{"formula": "La2Ni2GeSi", "sg": "P-6m2", "xc": "DFT-PBEsol", "cell volume per atom [Å³ per atom]": 20.2}
{"formula": "ordered ZnS0.5Se0.5", "sg": "P-4m2", "xc": "DFT-HSE06", "remark": "without LO-TO splitting", "maximum zone-center phonon frequency (no LO-TO splitting) [1/cm]": 317}
{"formula": "HfPtCu2", "sg": "P4/mmm", "xc": "DFT-r2SCAN", "cell volume per atom [Å³ per atom]": 15.0}
{"formula": "LiSr4B3N6", "sg": "Im-3m", "xc": "DFT-PBEsol", "remark": "without LO-TO splitting", "maximum zone-center phonon frequency (no LO-TO splitting) [1/cm]": 1673}
{"formula": "Ta2Mn", "sg": "I4/mmm", "xc": "DFT-HSE06", "lowest ω_opt(Γ) (< 0 if imaginary) [1/cm]": 149.4}
{"formula": "ordered Hf0.8Zr0.2S1.8Te0.2", "sg": "P3m1", "xc": "rVV10", "enthalpy of formation [eV per atom]": -1.60}
{"formula": "CsSrInI6", "sg": "P312", "xc": "DFT-PBEsol", "calculated min. direct gap [eV]": 1.942}
{"formula": "In3RhGa2", "sg": "Immm", "xc": "DFT-r2SCAN", "enthalpy of formation [eV per atom]": -0.16}
{"formula": "Mo2AuC", "sg": "P63/mmc", "xc": "HISS", "DOS near E_F (about ±0.2 eV) [states/eV per atom]": 0.430}
{"formula": "Mg2ZnS3", "sg": "Cc", "case": "on the lattice of Mg2ZnSe3", "xc": "DFT-HSE06", "calculated band-gap energy [eV]": 3.34}
{"formula": "TlBiS2 (thallium bismuth sulfide)", "sg": "R3m", "xc": "DFT-r2SCAN", "remark": "without LO-TO splitting", "maximum zone-center phonon frequency (no LO-TO splitting) [1/cm]": 248}
{"formula": "MgZn3O4", "sg": "P-4m2", "xc": "DFT-HSE06", "calculated min. direct gap [eV]": 2.925, "experiment": "Mg0.25Zn0.75O (alloy, wurtzite, P63mc): band gap 3.8 eV (film, 300 K, optical absorption)"}
{"formula": "FeSbS", "sg": "P21/c", "xc": "DFT-HSE06", "calculated band-gap energy [eV]": 1.30}
{"formula": "Sc2AgCu", "sg": "Cmcm", "xc": "HISS", "DOS near E_F (about ±0.2 eV) [states/eV per atom]": 0.498}
{"formula": "YTaN2O", "sg": "Fmm2", "xc": "DFT (LDA)", "remark": "doubtful", "hole eff. mass (directional harmonic avg.) [m_0]": 0.445}
{"formula": "Ge5Si3", "sg": "Cm", "case": "+1% biaxial strain in the (010) plane", "xc": "DFT-PBEsol", "remark": "without LO-TO splitting", "maximum zone-center phonon frequency (no LO-TO splitting) [1/cm]": 396}
{"formula": "full-Heusler Ba2AuSb", "xc": "DFT (LDA)", "cell volume per atom [Å³ per atom]": 32.4}
{"formula": "Hf2CuIr", "sg": "Fm-3m", "xc": "PET-OMat-S (machine-learned potential)", "cell volume per atom [Å³ per atom]": 17.3}
{"formula": "C (carbon)", "sg": "R-3m", "case": "+2.4% shear strain between [1-100] and [0001]", "xc": "GFN1-xTB (tight binding)", "energy difference ΔE with respect to the unstrained lattice [meV atom⁻¹]": -0.023, "σ_shear [GPa]": -0.017}
{"formula": "ordered Ta0.5Nb0.5W", "sg": "P2/m", "xc": "SG4", "DOS near E_F (about ±0.2 eV) [states/eV per atom]": 0.734, "⟨v_F⟩ [10⁵ m/s]": 5.548}
{"formula": "NaTlS", "sg": "P3m1", "xc": "N12", "enthalpy of formation [eV per atom]": -0.54}
{"formula": "In2PBi", "sg": "P3m1", "case": "on the lattice of In2PSb", "xc": "DFT-r2SCAN", "calculated band-gap energy [eV]": 0.00}
{"formula": "BiFeO3 (BFO)", "sg": "R-3c", "xc": "LDA+U", "net magnetic moment μ [μB per atom]": 1.00, "experiment": "BiFeO3 (perovskite): saturation moment per atom 0.01 μB (in a saturating field, 5 K, weak ferromagnetism of canted antiferromagnet, epitaxial film, SQUID magnetometry)"}
{"formula": "TaPt2SSe5", "sg": "P3m1", "case": "+1.6% biaxial strain in the (0001) plane, other dimensions held", "xc": "r2SCAN+D3(BJ)", "lowest ω_opt(Γ) (< 0 if imaginary) [1/cm]": 18.06}
{"formula": "Pd2AuCu", "sg": "P4/mmm", "xc": "MACE-MPA-0 (machine-learned potential)", "arithmetic mean of the Voigt and Reuss shear moduli [GPa]": 44.85, "VRH Young's modulus [GPa]": 121.8, "elastic constant C11 [GPa]": 178.6, "elastic constant C12 [GPa]": 107.0, "elastic constant C13 [GPa]": 137.4, "elastic constant C33 [GPa]": 173.3}
{"formula": "TiPtSi", "sg": "Pnma", "xc": "DFT-PBEsol", "remark": "without LO-TO splitting", "maximum zone-center phonon frequency (no LO-TO splitting) [1/cm]": 452}
{"formula": "HfMo2Se2Te4", "sg": "P-6m2", "xc": "rVV10", "remark": "without LO-TO splitting", "maximum zone-center phonon frequency (no LO-TO splitting) [1/cm]": 265}
{"formula": "ZrNi6Al", "sg": "P4/mmm", "xc": "MACE-MPA-0 (machine-learned potential)", "cell volume per atom [Å³ per atom]": 12.3}
{"formula": "ordered In0.2Ga0.8P0.4As0.6", "sg": "R3m", "xc": "DFT-HSE06", "average electron effective mass [m_0]": 0.08}
{"formula": "C4N6", "sg": "Cmce", "xc": "rVV10", "lowest ω_opt(Γ) (< 0 if imaginary) [1/cm]": 60.71}
{"formula": "TlGa3Al2Sb6", "sg": "P3m1", "xc": "rev-vdW-DF2", "remark": "doubtful: it includes the strain energy of another functional's geometry", "enthalpy of formation [eV per atom]": -0.07}
{"formula": "SiCl2 (silicon dichloride)", "sg": "Pnma", "xc": "evGW@r2SCAN", "calculated band-gap energy [eV]": 4.60}